Simulation summary

With rev-vdW-DF2, we obtain for beta-germanium(II) telluride a Poisson's ratio (Hill average) of 0.164. Experiment gives GeTe (rhombohedral, R3m) a Poisson's ratio of 0.25 (ceramic, 300 K, derived from ultrasonic sound velocities).

Calculations on Co2Ni3 [C2/m] with PBEsol yield a Poisson's ratio (Hill average) of 0.282, a longitudinal speed of sound in a polycrystal of 6.493 km/s, a transverse speed of sound in a polycrystal of 3.578 km/s and an elastic Debye temperature of 544.0 K.

Calculations on NbW2Mo [Fm-3m, no. 225] with HISS yield a Poisson's ratio (Hill average) of 0.320.

With r2SCAN, we obtain for CaPtGe [P2_13, no. 198] a Poisson's ratio (Hill average) of 0.424.

Calculations on WPt12 [Im-3] with PBEsol yield a Poisson's ratio (Hill average) of 0.375, a longitudinal speed of sound in a polycrystal of 4.177 km/s, a transverse speed of sound in a polycrystal of 1.868 km/s and an elastic Debye temperature of 251.4 K.

With BEEF-vdW, we obtain for Hf3Pb [Pm-3m] a Poisson's ratio (Hill average) of 0.319, a longitudinal speed of sound in a polycrystal of 3.445 km/s, a transverse speed of sound in a polycrystal of 1.776 km/s and an elastic Debye temperature of 209.6 K.

With PBEsol, we obtain for elemental tantalum [Im-3m, no. 229] a Poisson's ratio (Hill average) of 0.358, a longitudinal speed of sound in a polycrystal of 4.137 km/s, a transverse speed of sound in a polycrystal of 1.943 km/s and an elastic Debye temperature of 249.9 K. In experiments on it, the Poisson's ratio is 0.342 (bcc), the longitudinal speed of sound is 4.1 km/s (polycrystal, 293 K), the transverse speed of sound is 2036 m/s (293 K) and the Debye temperature is 240 K (low-temperature value).

Calculations on Ba4As [Pm-3m] with PBEsol yield a Poisson's ratio (Hill average) of 0.272.

With PET-OMat-S (machine-learned potential), we obtain for MnNi2O4 [Fd-3m] a Poisson's ratio (Hill average) of 0.452, a longitudinal speed of sound in a polycrystal of 5.641 km/s, a transverse speed of sound in a polycrystal of 1.678 km/s and an elastic Debye temperature of 259.5 K.

Calculations on Sc6Ga2O [Fm-3m] with LDA yield a Poisson's ratio (Hill average) of 0.276, a longitudinal speed of sound in a polycrystal of 5.845 km/s, a transverse speed of sound in a polycrystal of 3.250 km/s and an elastic Debye temperature of 416.4 K.

Calculations on CoRuNi2Si2 [Pmn2_1, no. 31] with r2SCAN yield a Poisson's ratio (Hill average) of 0.328, a longitudinal speed of sound in a polycrystal of 6.343 km/s, a transverse speed of sound in a polycrystal of 3.210 km/s and an elastic Debye temperature of 475.1 K.

Calculations on Ta2RuCo3Ni2 [Cmmm, no. 65] with r2SCAN yield a Poisson's ratio (Hill average) of 0.276, a longitudinal speed of sound in a polycrystal of 5.643 km/s, a transverse speed of sound in a polycrystal of 3.141 km/s and an elastic Debye temperature of 449.2 K.